DFT results

| formula | space group | system | method | calculated band gap [eV] | measured |
|---|---|---|---|---|---|
| moncheite (platinum ditelluride) | - | on the lattice of VTe2 | HSE06 | 0.0 | PtTe2 (layered 1T, P-3m1): band gap 0.5 eV (monolayer, scanning tunneling spectroscopy) |
| zinc difluoride (ZnF2) | Fm-3m, #225 | at 2.5 GPa | r2SCAN | 4.5 | ZnF2 (P42/mnm) at ambient pressure: band gap 7.0 eV |
| HfCoPdSi2 | Cmme, #67 | - | SCAN | 0.0 | - |
| ordered NaTa0.5Nb0.5O3 | P4/mmm, #123 | at 12 GPa | HSE06@PBE | 3.7 | - |
| ordered Ge0.9Si0.1 | R3m, #160 | +1.5% shear strain between [1-100] and [0001] | PBEsol | 0.0 | - |
| Ta2Nb4Se15 | Cm | - | HSE06@PBE | 0.7 | - |
| w-boron nitride | P63mc, #186 | +2% uniaxial strain along [0001], other dimensions held | PBE0@PBE | 7.2 | unstrained BN (hexagonal, P63/mmc): band gap 5.96 eV (quasi-direct) |
| Hf4ZrNbN6 | P3m1, #156 | - | r2SCAN | 0.0 | - |
| potassium tantalum oxide (KTaO3) | Pm-3m, #221 | -3.6% biaxial strain in the (001) plane | HSE06 | 3.2 | KTaO3 (Pm-3m): band gap 3.5 eV (n-type) |
| ZnWO4 | P2/c | +2% biaxial strain in the (100) plane, other dimensions held | PBE | 2.8 | - |
| Ga5AlP4As2 | Cm, #8 | -3% biaxial strain in the (100) plane | PBEsol+SOC | 1.0 | - |
| ordered W0.5Mo0.5O3 | P4cc, #103 | -1.5% biaxial strain in the (001) plane | PBE0@PBE | 3.2 | - |
| Li6CTe | P-6m2, #187 | - | PBEsol | 0.0 | - |
| cubic perovskite barium titanium oxide | - | -3% biaxial strain in the (110) plane | HSE06 | 2.9 | unstrained BaTiO3 (Pm-3m): band gap 3.41 eV (thermal gap from high-temperature equilibrium conductivity (above 600 C), conductivity minimum vs PO2) |
| ordered AlSe0.75S0.25 | P3m1, #156 | +1.6% biaxial strain in the (0001) plane, other dimensions held | HSE06@PBE | 1.9 | - |
| lanthanum niobate (LaNbO4) | P-4m2, #115 | on the lattice of LuNbO4 | r2SCAN0 | 3.4 | unstrained LaNbO4 (monoclinic fergusonite, C2/c): band gap 4.35 eV (powder, UV-vis diffuse reflectance) |
| KCaCO3F | P-6m2, #187 | -2% biaxial strain in the (0001) plane | vdW-DF-cx | 4.6 | - |
| SnSSe | Cm, #8 | -2% uniaxial strain along [010] | HSE06@PBE | 1.1 | SnSSe (alloy, P-3m1): band gap 1.59 eV (nanostructure, diffuse reflectance) |
| zirconium(IV) sulfide (ZrS2) | P21/c, #14 | +1.5% uniaxial strain along [001], other dimensions held | HSE06@PBE | 1.6 | unstrained ZrS2 (phase not stated): band gap 1.68 eV (single crystal, 298 K, indirect, E perpendicular to c, optical transmission) |
| FeCo2Pd | Pmmm, #47 | - | LDA | 0.0 | - |
| In2GaP3 | P3m1, #156 | +0.5% biaxial strain in the (0001) plane | HSE06@PBE | 1.3 | - |
| YGaS3 | R3c | at 0.5 GPa | PBE | 1.9 | - |
| Sr2OI2 | Cmmm, #65 | on the lattice of Ba2OI2 | HSE06 | 3.2 | - |
| rock-salt CsF | Fm-3m | - | HSE06@PBE | 7.5 | band gap 10.0 eV |
| Cr2PAs | P-6m2 | - | revPBE | 0.0 | - |
| In5GaAs5Sb | P3m1 | - | HSE06 | 0.0 | - |
| WHfCN | P4/mmm, #123 | - | MS2 | 0.0 | - |
| ordered Sn0.5Si0.5TiO4 | Cmm2, #35 | - | HSEsol | 3.3 | - |
| arsenic(III) iodide (AsI3) | R-3, #148 | -1.6% uniaxial strain along [1-100] | HSE06@PBE | 2.8 | unstrained AsI3 (R-3): band gap 2.31 eV (90 K, indirect, optical absorption) |
| W4Ag | I4/m, #87 | - | rSCAN | 0.0 | - |
| NbMoN2 | Pmm2, #25 | -3.6% biaxial strain in the (001) plane, other dimensions held | PBE | 0.0 | - |
| W2MoReS8 | P3m1, #156 | +2.4% uniaxial strain along [11-20] | GFN1-xTB (tight binding) | 0.0 | - |